Computed values

Calculations on Ba3ZrTi2O9 (Cmm2) with DFT (PBE) yield an atomic volume of 13.9 Å³ per atom.
Calculations on elpasolite Rb2KBiF6 with WC yield an atomic volume of 21.5 Å³ per atom. In experiments on it, the volume is 20.56 Å³/atom (diffraction).
With MACE-MPA-0+D3(BJ) (machine-learned potential), we obtain for trigonal ordered W0.5Mo0.5S1.75Se0.25 (P3m1) (-0.5% isotropic strain within the (0001) plane) an atomic volume of 18.0 Å³ per atom.
With PET-MAD-S 1.6 (machine-learned potential), we obtain for MgCdTe2 (P3m1) (-1.5% uniaxial strain along [11-20]) an atomic volume of 34.3 Å³ per atom.
Calculations on monoclinic ordered W0.5Mo0.5Se2 (P21/m) (under uniaxial strain of +2.4% in the [100] direction) with r²SCAN+rVV10 yield an atomic volume of 21.5 Å³ per atom.
Calculations on monoclinic Li2VO3 (Cc) (spin-unpolarized) with DFT (PBE) yield an atomic volume of 8.5 Å³ per atom.
Calculations on Si3As4 (P-43m) with PET-OMat-S (machine-learned potential) yield an atomic volume of 22.1 Å³ per atom.
With DFT (PBEsol), we obtain for Ag2InGaSe4 (I-4) (-1.2% biaxial strain in the (110) plane) an atomic volume of 25.5 Å³ per atom.
Calculations on orthorhombic Mg2CdO3 (Immm) (+1.5% isotropic strain within the (001) plane) with PET-OMat-S+D3(BJ) (machine-learned potential) yield an atomic volume of 11.0 Å³ per atom.
Calculations on NbSi2CGe2 (P3m1) with DFT (PBE) yield an atomic volume of 15.9 Å³ per atom.
Calculations on orthorhombic NbVO5 (Pmn21) (under uniaxial strain of -2% in the [010] direction) with DFT (PBE) yield an atomic volume of 13.3 Å³ per atom.
With PET-MAD-S 1.6 (machine-learned potential), we obtain for TiSn2Si3O12 (P2) (+2% biaxial strain in the (100) plane) an atomic volume of 15.7 Å³ per atom.
With DFT (PBEsol), we obtain for orthorhombic LaFeO3 (Pnma) an atomic volume of 11.2 Å³ per atom. Experimentally, LaFeO3 (Pnma) has a volume of 12.14 Å³/atom (275 K, diffraction).
With GFN1-xTB (tight binding), we obtain for rock-salt PbSe an atomic volume of 26.0 Å³ per atom. When it is measured, the volume is 28.71 Å³/atom (diffraction).
Calculations on monoclinic CoAu2Cu3 (P2/m) (+0.5% isotropic strain within the (001) plane) with DFT (PBE) yield an atomic volume of 14.0 Å³ per atom.
With PET-MAD-S 1.6 (machine-learned potential), we obtain for Ag8SnSe6 (Pmn21) (+1.5% biaxial strain in the (001) plane) an atomic volume of 23.6 Å³ per atom. Experimentally, unstrained Ag8SnSe6 (Pmn21) has a volume of 22.80 Å³/atom (diffraction).
With DFT (PBEsol), we obtain for cubic Li2O (Pn-3m) an atomic volume of 11.8 Å³ per atom. In the lab, Li2O (Fm-3m) shows a volume of 8.19 Å³/atom (diffraction).
Calculations on orthorhombic ordered Pb2SnS2Te0.5Se0.5 (Amm2) with DFT (PBE) yield an atomic volume of 29.6 Å³ per atom.
With PET-OMAD-S (machine-learned potential), we obtain for Ba3WS6 (Fm-3m) (at 4.5 GPa) an atomic volume of 26.3 Å³ per atom.
With DFT (PBEsol), we obtain for orthorhombic SrPdGa3 (Cmcm) (under uniaxial strain of +1% in the [100] direction) an atomic volume of 19.9 Å³ per atom.
With DFT (PBEsol), we obtain for monoclinic ordered KTa0.5Nb0.5O3 (Pm) (under uniaxial strain of +1.5% in the [001] direction) an atomic volume of 12.8 Å³ per atom.
Calculations on β-LiAl (Fd-3m) (at 12 GPa) with DFT (PBE) yield an atomic volume of 13.5 Å³ per atom.
Calculations on tetragonal TiAl (P4/nmm) (under uniaxial strain of +3% in the [110] direction) with RPBE yield an atomic volume of 17.0 Å³ per atom.
Calculations on rhombohedral Ru2CoNiSi8 (R-3m) with DFT (PBE) yield an atomic volume of 14.1 Å³ per atom.